First-principles data

1. B1 sodium fluoride, (111) in-plane biaxial strain of -1%: PBE a-axis lattice constant 4.676 Å, mass per unit volume 2.728 g/cm3, mean nearest-neighbour (NN) spacing 2.338 Å, min. Na–1NN distance 2.338 Å, longest Na–neighbour distance in the first coordination sphere 2.338 Å, lattice strain Δd/d0 of the (111) planes 0.682 % [measured: unstrained NaF (Fm-3m): a = 4.62 Å (298 K); unstrained NaF (villiaumite, Fm-3m): density 2.8 g/cm³ (from specific gravity)]
2. MoO₂Br₂ (molybdenum dibromide dioxide), two-dimensional crystal: HSE06@PBE calculated bandgap 2.7 eV
3. CuAu-ordered AlInAs2 [P-4m2], +0.8% uniaxial strain along [110]: PBEsol+D3 electron effective mass m* 0.06 mₑ
4. AgLi₃H₈N₄ [I4̄, No. 82], (001) in-plane biaxial strain of +3%: PBEsol lattice strain Δd/d0 of the (001) planes -1.726 %
5. BaSnCO [P3m1, No. 156]: SevenNet-0 (machine-learned potential) heat of formation -0.6 eV/atom
6. SnGe4SiN8 [Pm]: mBJ calculated bandgap 3.2 eV
7. Nb₃MoS₇Se [P3m1, No. 156]: LDA (remark: doubtful) electronic density of states near the Fermi level (within about 0.4 eV) 0.532 states/eV per atom
8. Pd₆GeSi₂ [P6̄, No. 174]: PET-MAD-S 1.6 (machine-learned potential) compression modulus 164 GPa
9. Li₂BiAsF₁₂ [P1̄, No. 2]: HSE06@PBE calculated smallest valence-to-conduction band gap at the same k-point 4.918 eV
10. PtCo₃V₂Si₂ [Pm, No. 6]: r2SCAN average distance from the V site to its 8 nearest neighbors 2.505 Å
11. ordered Ta₀.₅Nb₀.₅VO₅ [P4, No. 75], shear strain of +2.25% between the [100] and [001] directions: PBEsol mean nearest-neighbour (NN) spacing 1.738 Å, min. Ta–1NN distance 1.834 Å, longest Ta–neighbour distance in the first coordination sphere 2.169 Å
12. Nb₂AgCu [P4mm, No. 99]: PBEsol calculated bandgap 0.0 eV